cubic BaF2 (space group Fm-3m) by LAK => calculated E_g 6.93 eV; vs expt.: band gap = 10.6 eV (probably a direct gap, at 298 K, by two-photon absorption)
zirconium silicate (space group I41/amd, No. 141) by r2SCAN0 => calculated E_g 7.72 eV; vs expt.: band gap = 6.5 eV (body-centred tetragonal, approximate)
GdCOB (space group Cm, No. 8) by PBE0 => calculated E_g 6.87 eV
ZrGeTe4 (space group Cmc21) by BLYP (remark: it relaxed far from the starting structure) => calculated E_g 0.84 eV; vs expt.: optical gap = 0.5 eV (roughly, an indirect gap, at room temperature, from a Tauc plot, on bulk flakes)
lithium iron phosphate (space group Pnma, No. 62) by PBE+D3 (remark: D3 may have made this false) => calculated E_g 0.51 eV
CdHgSBr (space group Cmmm, No. 65), on the r2SCAN+rVV10 structure by HISS => calculated E_g 0.00 eV; vs expt.: CdHgSBr (orthorhombic): band gap = 2.41 eV
CsErZnSe3 (space group Cmcm), on the r2SCAN+rVV10 structure by G₀W₀@r2SCAN (remark: 4f levels left out) => calculated E_g 3.86 eV; vs expt.: optical gap = 2.56 eV (for the face normal to the 10.9 Å axis, at an unstated temperature, by optical absorption, on a single crystal)
wolframite-type magnesium tungstate, on the r2SCAN structure by LAK => calculated E_g 3.99 eV; vs expt.: band gap = 4.06 eV (wolframite, direct, optical absorption)
MnNa2Ge2Se6 (space group I4/mcm, No. 140) by B3LYP => calculated E_g 2.82 eV; vs expt.: optical gap = 1.93 eV (an indirect gap, at an unstated temperature, by UV-vis-NIR spectroscopy)
zircon-type thulium phosphate by HSE (remark: 4f levels left out) => calculated E_g 8.12 eV
double perovskite barium zinc tungstate, on the r2SCAN structure by mTASK => calculated E_g 3.98 eV
wurtzite magnesium telluride by AM05 => calculated E_g 2.41 eV; vs expt.: band gap = 3.49 eV (β, wurtzite, direct)
1T-germanium diiodide, on the r2SCAN+rVV10 structure by r2SCANh => calculated E_g 2.68 eV; vs expt.: band gap = 2.59 eV (optical measurement)
orthorhombic strontium hafnate (space group Pnma, No. 62) by r2SCAN+rVV10, corrected for spin-orbit coupling => calculated E_g 4.67 eV; vs expt.: SrHfO3 (Pnma): band gap = 6.1 eV (film, spectroscopic ellipsometry)
monoclinic potassium chlorate by RPBE => calculated E_g 5.53 eV; vs expt.: band gap = 8.0 eV (reflection and photoemission yield spectra)
strontium hydroxide (space group Pnma, No. 62) by GGA-PBE => calculated E_g 4.05 eV
Ga2Na2GeS6 (space group Fdd2, No. 43) by SCAN => calculated E_g 3.16 eV; vs expt.: band gap = 3.29 eV (orthorhombic)
HgBa2S5 (space group Pnma, No. 62), on the r2SCAN+rVV10 structure by an optimally tuned hybrid with spin-orbit coupling => calculated E_g 3.37 eV
NdScO3 (space group Pnma) by r2SCAN0 (remark: 4f levels left out) => calculated E_g 7.33 eV; vs expt.: NdScO3 (Pnma): band gap = 5.52 eV (film, ellipsometry)
α-lithium nitride by DFT-LDA => calculated E_g 1.09 eV; vs expt.: band gap = 2.2 eV (300 K)
Ba6SbB3S12 (space group P21/c, No. 14) by r2SCAN+rVV10, corrected for spin-orbit coupling => calculated E_g 2.80 eV
Cu3KS2 (space group C2/m, No. 12) by HSE06+D3 => calculated E_g 1.66 eV; vs expt.: band gap = 1.46 eV (powder, UV-vis absorption)
cubic strontium fluoride (space group Fm-3m, No. 225), on the r2SCAN structure by HSE => calculated E_g 9.02 eV
hexagonal GaInO3 (space group P63/mmc, No. 194), on the r2SCAN structure by HSE => calculated E_g 3.28 eV; vs expt.: GaInO3 (β-Ga2O3 type, C2/m): band gap = 3.3 eV (approximate)
Li4GeS4 (space group Pnma) by r2SCAN+rVV10 => calculated E_g 2.90 eV; vs expt.: band gap = 4.13 eV (orthorhombic)
sodium sulfite (space group P-3, No. 147) by HSE06+D3 => calculated E_g 6.52 eV
rock-salt RbI (space group Fm-3m) by r2SCAN+D3 => calculated E_g 4.52 eV; vs expt.: band gap = 6.1 eV (rocksalt)
sillenite-type bismuth silicon oxide by HSEsol => calculated E_g 3.58 eV; vs expt.: band gap = 3.25 eV (sillenite, single crystal)
BiO(IO3) (space group Pca21), on the r2SCAN+rVV10 structure by HSE06 with spin-orbit coupling => calculated E_g 3.30 eV; vs expt.: optical gap = 3.17 eV (powder, indirect, hydrothermal 72 h, 52 nm crystallites, diffuse reflectance Tauc plot)
lillianite Bi2Pb3S6 by B3LYP (remark: it relaxed far from the starting structure) => calculated E_g 1.73 eV
spinel cadmium indate, on the r2SCAN structure by DD-r2SCANH with spin-orbit coupling => calculated E_g 3.39 eV
CdCl2-type nickel iodide by r2SCAN+D4 => calculated E_g 1.15 eV; vs expt.: optical gap = 1.58 eV (assuming an indirect gap, at 7 K, from a Tauc plot of photocurrent, on a thick exfoliated flake)